| Formula | Symmetry | System | Method | Remark | Volume [Å3/atom] | measured |
|---|---|---|---|---|---|---|
| MoSe4Sn | P2_1/m | - | PBE+D3(BJ) | - | 23 | - |
| InLi3O2 | Cmme | - | DFT (LDA) | doubtful: it relaxed to a cell whose proportions differ from the given one's by over 8% | 13 | - |
| potassium | Im-3m | - | DFT-PBEsol | doubtful | 71 | volume 75.62 Å³/atom (diffraction) |
| AgCrO2 | C2/m | - | DFT-PBE | - | 12 | AgCrO2 (R-3m): volume 11.90 Å³/atom (diffraction) |
| LiMgN | Pnma | -3% biaxial strain in the (100) plane | PET-MAD-S 1.6 (machine-learned potential) | - | 10 | - |
| boron phosphide | P-6m2 | - | PET-OMAD-S (machine-learned potential) | - | 10 | BP (F-43m): volume 11.68 Å³/atom (diffraction) |
| Ni5Zn2Al3 | P4/mmm | - | DFT-PBE | - | 12 | - |
| CdHgS2 | R3m | - | r2SCAN+rVV10 | - | 24 | - |
| MnNi3 | P4/mmm | +1.6% uniaxial strain along [001] | DFT-PBE | - | 11 | unstrained MnNi3 (Pm-3m): volume 11.60 Å³/atom (diffraction) |
| lead tellurite | P2_1/m | uniaxial [010] strain of -2% | r2SCAN+rVV10 | - | 17 | unstrained PbTeO3 (C2/c): volume 17.46 Å³/atom (295 K, diffraction) |
| CrMo7N8 | P3m1 | - | SevenNet-l3i5 (machine-learned potential) | - | 10 | - |
| iridium ditelluride | Pa-3 | - | DFT (r2SCAN) | doubtful | 23 | IrTe2 (C2): volume 23.77 Å³/atom (100 K, diffraction) |
| As3In5P2 | Imm2 | - | DFT-PBEsol | - | 27 | - |
| Ag4Bi | Ccce | P = 1 GPa | DFT-PBE | - | 22 | - |
| BNb4PTe2 | P-3m1 | -0.75% (0001) biaxial strain | DFT-PBE | - | 18 | - |
| AsGa3P2 | P3m1 | P = 4 GPa | GFN1-xTB (tight binding) | - | 22 | - |
| C5Si4Sn | P3m1 | +1.5% (11-20) biaxial strain | GFN1-xTB (tight binding) | - | 12 | - |
| InN2Sc | R-3m | -1% (10-10) biaxial strain | DFT-PBEsol | - | 12 | - |
| Ba2Pb | Pnma | - | PET-OMAD-S (machine-learned potential) | - | 43 | - |
| Hf2O8SiZr | P-4m2 | - | SevenNet-l3i5 (machine-learned potential) | - | 11 | - |
| cubic barium zirconate | Pm-3m | initialized in Pm-3m symmetry | DFT (LDA) | - | 14 | volume 14.73 Å³/atom (diffraction) |
| VMoO5 | Amm2 | - | CHGNet 0.3.0 (machine-learned potential) | - | 13 | VMoO5 (P4/n): volume 13.30 Å³/atom (diffraction) |
| As2CdGeRb | P-1 | - | DFT-PBE | - | 29 | volume 27.30 Å³/atom (173 K, diffraction) |
| anatase-type zirconium dioxide | - | - | DFT (r2SCAN) | - | 14 | ZrO2 (P21/c): volume 11.74 Å³/atom (diffraction) |